Ca8 Mg4 Sr1 (I4/mmm, No. 139) | r2SCAN | density of electronic states g(E) within roughly 0.4 eV on either side of the Fermi level: 0.934 states/eV per atom
Ag1 Al5 Ga2 (C2/m, No. 12), substitutional Pt on the Ag site (Pt_Ag), 1-in-4 replacement | r2SCAN+SOC | density of electronic states g(E) within roughly 0.4 eV on either side of the Fermi level: 0.325 states/eV per atom
Hf4TaSe10 (P-1), La substituting for Hf (site 1 of 2), 1 in 8 | SCAN+rVV10 | density of electronic states g(E) within roughly 0.4 eV on either side of the Fermi level: 0.221 states/eV per atom
Ga2 Sb1 Sr5 (Fmmm, No. 69) | PBEsol | density of electronic states g(E) within roughly 0.4 eV on either side of the Fermi level: 0.839 states/eV per atom
Ru1 W3 (Pm3̄n, No. 223), substitutional Nb on the W site (Nb_W), 1-in-24 replacement | PBEsol | density of electronic states g(E) within roughly 0.4 eV on either side of the Fermi level: 0.938 states/eV per atom
La2Zn4SnGe3 (P-4m2), neutral La vacancy, 30-atom cell | r2SCAN+D3(BJ)-ATM+SOC | density of electronic states g(E) within roughly 0.4 eV on either side of the Fermi level: 0.222 states/eV per atom
Mg1 Pt4 Sc1 Si2 (Amm2, No. 38), substitutional Au on the Pt site (Au_Pt) (site 2 of 2), 1-in-12 replacement | r2SCAN+SOC | density of electronic states g(E) within roughly 0.4 eV on either side of the Fermi level: 0.277 states/eV per atom
VW2B2 (P4/mbm), Ti substituting for V, 1 in 6 | r2SCAN | density of electronic states g(E) within roughly 0.4 eV on either side of the Fermi level: 0.408 states/eV per atom
Mo15 Ta1 (Pm3̄m, No. 221), neutral H interstitial (Hᵢ), supercell size: 32 atoms | r2SCAN+SOC | density of electronic states g(E) within roughly 0.4 eV on either side of the Fermi level: 0.555 states/eV per atom
Eu1 O2 Rb1 (R3̄m, No. 166) | PBEsol | density of electronic states g(E) within roughly 0.4 eV on either side of the Fermi level: 1.093 states/eV per atom | spin polarization around the Fermi energy: 100 % | largest local spin magnetic moment μ_spin: 6.084 μ_B
V6MoRu (P4/mmm) | HSE06 | density of electronic states g(E) within roughly 0.4 eV on either side of the Fermi level: 0.807 states/eV per atom
Nb1 Sb1 Ta2 (P4₂/mmc, No. 131) | PBEsol | density of electronic states g(E) within roughly 0.4 eV on either side of the Fermi level: 0.570 states/eV per atom
Cu4 Rh3 (I4/mmm, No. 139) | r2SCAN | density of electronic states g(E) within roughly 0.4 eV on either side of the Fermi level: 0.956 states/eV per atom
Y2Cu4AlGe3 (P-4m2), In substituting for Al, 1 in 4 | LDA | density of electronic states g(E) within roughly 0.4 eV on either side of the Fermi level: 0.334 states/eV per atom
As2 Ge1 Hf6 (P31m, No. 157) | HSE06 | density of electronic states g(E) within roughly 0.4 eV on either side of the Fermi level: 0.293 states/eV per atom
Ga1 Hf4 N2 Zn1 (P6̄m2, No. 187), substitutional Hg on the Zn site (Hg_Zn), 1-in-4 replacement | PBEsol | density of electronic states g(E) within roughly 0.4 eV on either side of the Fermi level: 0.313 states/eV per atom
Cu3 Ta1 (P4/mmm, No. 123), substitutional Ni on the Cu site (Ni_Cu) (13-fold site), 1-in-24 replacement | PBEsol | density of electronic states g(E) within roughly 0.4 eV on either side of the Fermi level: 0.596 states/eV per atom
Sc1 Ti3 (P6₃/mmc, No. 194) | PBEsol | density of electronic states g(E) within roughly 0.4 eV on either side of the Fermi level: 1.243 states/eV per atom
Cu3 Fe1 Hf4 (Pmmm, No. 47) | PBEsol | density of electronic states g(E) within roughly 0.4 eV on either side of the Fermi level: 0.861 states/eV per atom
Mg1 O1 Sc3 (Pm3̄m, No. 221) | r2SCAN | density of electronic states g(E) within roughly 0.4 eV on either side of the Fermi level: 0.607 states/eV per atom | G_Hill: 67.82 GPa | E_VRH: 162.7 GPa | elastic stiffness c11: 161.0 GPa | elastic stiffness c12: 54.91 GPa | elastic stiffness c44: 79.92 GPa
Ag2 Au3 Sr1 (P6/mmm, No. 191), substitutional Cu on the Au site (Cu_Au), 1-in-18 replacement | PBEsol | density of electronic states g(E) within roughly 0.4 eV on either side of the Fermi level: 0.384 states/eV per atom
Fe1 O6 Pd2, substitutional Ni on the Pd site (Ni_Pd) in a sheet, 1-in-8 replacement | r2SCAN+rVV10 (remark: doubtful: the cells may be in different spin or electronic states, so their differences needn't come from the stated change) | density of electronic states g(E) within roughly 0.4 eV on either side of the Fermi level: 0.182 states/eV per atom | spin polarization around the Fermi energy: -99.44 % | total magnetic moment per cell: 8 μ_B | largest local spin magnetic moment μ_spin: 1.830 μ_B
anti-CdI2-type ditantalum carbide, substitutional Re on the Ta site (Re_Ta), 1-in-18 replacement | MS0 | density of electronic states g(E) within roughly 0.4 eV on either side of the Fermi level: 0.299 states/eV per atom
Cu2GeTe3 (Cm), Sn substituting for Te (next to 2 Cu and 2 Ge), 1 in 15 | r2SCAN | density of electronic states g(E) within roughly 0.4 eV on either side of the Fermi level: 0.236 states/eV per atom
Ba1 Bi3 (Pm3̄m, No. 221) | r2SCAN (remark: doubtful) | density of electronic states g(E) within roughly 0.4 eV on either side of the Fermi level: 0.542 states/eV per atom
Al8 Ca1 Sr3 (Cm, No. 8), substitutional Zr on the Sr site (Zr_Sr) (next to 12 Al, 1 Ca and 3 Sr), 1-in-9 replacement | HSE06 | density of electronic states g(E) within roughly 0.4 eV on either side of the Fermi level: 0.420 states/eV per atom
Co1 La2 N1 Ni1 (P4/mmm, No. 123), neutral vacancy on the Ni sublattice (V_Ni), supercell size: 30 atoms | HSE06 | density of electronic states g(E) within roughly 0.4 eV on either side of the Fermi level: 0.433 states/eV per atom
AlB2-type chromium diboride | HSE06 | density of electronic states g(E) within roughly 0.4 eV on either side of the Fermi level: 0.175 states/eV per atom | spin polarization around the Fermi energy: 14.39 % | largest local spin magnetic moment μ_spin: 2.470 μ_B [experiment: ordered moment 0.5 μB (hexagonal C32 (AlB2-type), single crystal, for Cr, neutron scattering)]
Mo1 Nb2 S8 V1 (P6̄m2, No. 187) | r2SCAN | density of electronic states g(E) within roughly 0.4 eV on either side of the Fermi level: 0.276 states/eV per atom | spin polarization around the Fermi energy: -37.25 % | largest local spin magnetic moment μ_spin: 1.005 μ_B
Sn3Ge13 (Cm) | BEEF-vdW | density of electronic states g(E) within roughly 0.4 eV on either side of the Fermi level: 0.110 states/eV per atom
Fe8 Mn1 Pd1 Pt2 (Pm, No. 6), neutral N interstitial (Nᵢ), supercell size: 24 atoms | HSE06 (remark: not the ground state) | density of electronic states g(E) within roughly 0.4 eV on either side of the Fermi level: 0.352 states/eV per atom | spin polarization around the Fermi energy: -38.58 % | total magnetic moment per cell: 58.58 μ_B
Mg1 Sn2 (P6̄2m, No. 189), substitutional In on the Mg site (In_Mg), 1-in-12 replacement | PBEsol | density of electronic states g(E) within roughly 0.4 eV on either side of the Fermi level: 0.511 states/eV per atom